DFT results

Q: What does r2SCAN+D3(BJ) give for H<sub>2</sub>GaCl<sub>5</sub> (P1, #1)?
A: The volume is 23 Å³ per atom.

Task: estimate the PET-OMat-S (machine-learned potential) result for PdPt<sub>5</sub>Ag<sub>2</sub> (Immm, #71) (+1.6% strain applied along the [001] axis) (remark: without LO-TO splitting).
Answer: top optical phonon 207 cm⁻¹

Task: estimate the DFT-LDA result for TiIrZnAl (F-43m, #216) (-3% strain applied along the [111] axis).
Answer: calculated smallest direct gap 0.870 eV

Task: estimate the GGA-PBEsol result for Ga2AlPAs2 (P3m1) (at 4 GPa).
Answer: lattice constant a 3.895 Å, lattice constant c 9.533 Å, density 4.603 g/cm³, mean distance to the nearest neighbour 2.369 Å, shortest distance from P to its first shell of neighbours 2.331 Å and longest distance from P to its first shell of neighbours 2.360 Å

Q: What does GGA-PBEsol give for Li<sub>3</sub>InAl<sub>2</sub>Te<sub>6</sub> (I-4, #82)?
A: The mean electron mass is 0.61 electron masses.

Task: estimate the DFT-LDA result for LiCaBN2 (I-4m2).
Answer: volume 15 Å³ per atom

Task: estimate the r²SCAN result for In<sub>2</sub>GeTe (I-42d, #122) (remark: without LO-TO splitting).
Answer: top optical phonon 243 cm⁻¹

Q: What does r2SCAN+D3(BJ)-ATM give for CuAu-type CuInSe<sub>2</sub>?
A: The volume is 24 Å³ per atom.
In experiments on CuInSe2 (I-42d), the volume is 24.24 Å³/atom (diffraction).